We ran LDA on an atomically thin sheet of thallium gallium sulfide TlGaS2 in P3m1, #156 (4-layer slab) (remark: doubtful) and found that its electron work function is 6.74 eV.
When TaVO5 in Pmc21 is calculated with GGA-PBEsol, the V/N is 11.8 Å^3/atom. In experiments on TaVO5 (Pnma), the volume is 16.19 Å³/atom (diffraction).
We ran r²SCAN on Cd substituting for In (4-fold site) in Zn3In2Te6 in P3m1 (1 in 6) (remark: doubtful: the moment doesn't fit the electron count, so bands are partly filled on this k-mesh) and found that its total spin moment ms of the cell is 0.556 μ_B and its max. atomic spin moment ms is 0.055 μ_B.
When the zinc tin antimonide ZnSnSb2 in I-42d, #122 is calculated with GGA-PBE, the V/N is 32.7 Å^3/atom.
When the gallium scandium nitride Ga2ScN3 in Cm, #8 is calculated with GGA-PBE, the harmonic average of the effective mass of holes over crystal directions is 0.820 m_e, the polycrystalline shear modulus in the Voigt-Reuss-Hill approximation is 68.78 GPa, the VRH-averaged elastic modulus E is 179.7 GPa, the highest Γ-point phonon frequency of the simulation cell is 680.5 cm-1, the VRH Poisson's ratio is 0.306 and the vL (polycrystal) is 7.062 km/s.
When the La_Ba defect (13-fold site) in barium scandium sulfide Ba3Sc2S6 in Fmmm, #69 (site fraction 1/9) is calculated with GGA-PBE (remark: doubtful: it includes the strain energy of another functional's geometry), the ΔE_sub is 0.46 eV.
We ran LDA on the Pb_Ga defect in GaAlAsSb in Pmm2, #25 (site fraction 1/8) (remark: doubtful: it includes the strain energy of another functional's geometry) and found that its ΔE_sub is 1.09 eV.
We ran GGA-PBE on the C_Si^{0} defect in Si4C3Ge in I-42m, #121 (32-atom supercell, elemental reference states) and found that its defect formation enthalpy ΔHf is 3.23 eV.
We ran GGA-PBE on a slab model of the (101) surface of PdPt intermetallic (roughly 11 Å in thickness, corresponding to a {111} face of the cubic parent) and found that its density of states N(E) averaged over approximately EF ± 0.2 eV is 1.997 states/eV per atom.
When a sheet of α-SnO in P4/nmm (2 layers) is calculated with PBE+D3(BJ), the E_vac − E_CBM is 3.48 eV. Experimentally, SnO (P4/nmm) has an electron affinity of 3.8 eV (printed film about 4 nm thick, UPS).
We ran GGA-PBE on the (001) surface of AgAl3 in P2/c (12.1 Å film) (remark: doubtful) and found that its density of states N(E) averaged over approximately EF ± 0.2 eV is 0.436 states/eV per atom.
We ran r²SCAN+rVV10 on an atomically thin sheet of graphite (C) in P63/mmc, #194 (2-layer slab) (remark: doubtful) and found that its electron work function is 4.32 eV. Experiment gives C (P63/mmc) a work function of 4.8 eV (film, 7 layers, Kelvin probe force microscopy in ultra-high vacuum).
We ran GGA-PBEsol on YScAlN3 in P3m1 and found that its V/N is 11.2 Å^3/atom.
When Rb4Au7Sn2 intermetallic in R-3m, #166 is calculated with GGA-PBE, the density of states N(E) averaged over approximately EF ± 0.4 eV is 0.260 states/eV per atom.
We ran GGA-PBEsol on the (110) surface of V2MnFe in P4/mmm (8.0 Å film) (remark: doubtful) and found that its average nearest-neighbour interatomic distance is 2.366 angstrom, its distance between the top and bottom atomic planes of the slab is 6.092 angstrom and its min. internuclear distance is 2.273 angstrom.
When the (10-10) surface of CoFe in R-3m (3.6 Å film) is calculated with GGA-PBE, the magnetic moment per atom is 2.29 μB per atom.
When antifluorite Ca2Si (111) (slab thickness = 4.1 Å) is calculated with HSE06@PBE, the E_vac − E_CBM is 1.96 eV.
We ran SCAN on A15 Mo3Pt in Pm-3n, #223 and found that its density of states N(E) averaged over approximately EF ± 0.4 eV is 0.945 states/eV per atom.
When Fe substituting for Mo in 2H-MoS2 in P63/mmc (1 in 8) is calculated with PBE+D3(BJ), the total spin moment ms of the cell is 2 μ_B and the max. atomic spin moment ms is 1.776 μ_B.
When a (110) film of InAs (about 9 Å thick, with P for the outermost As) is calculated with LDA, the IP is 5.28 eV.
We ran GGA-PBEsol on the (100) surface of Pb3Cd2Te5 in C2/m (6.4 Å film) and found that its E_vac − E_CBM is 4.62 eV.
We ran PET-OMAD-S (machine-learned potential) on a neutral Re-on-Ta antisite in TaRe in Cmmm (32-atom cell, Re-rich) and found that its defect formation enthalpy ΔHf is 0.19 eV.
We ran PBE+D3(BJ) on a neutral Ge vacancy in Mg2GeSiO6 in R3 (40-atom cell, from the pure elements) (remark: doubtful: it includes the strain energy of another functional's geometry) and found that its defect formation enthalpy ΔHf is 10.47 eV.
We ran LDA on the Cd_Au defect in P-AuBr (site fraction 1/16) (remark: doubtful) and found that its total spin moment ms of the cell is 0.001 μ_B and its max. atomic spin moment ms is 0.000 μ_B.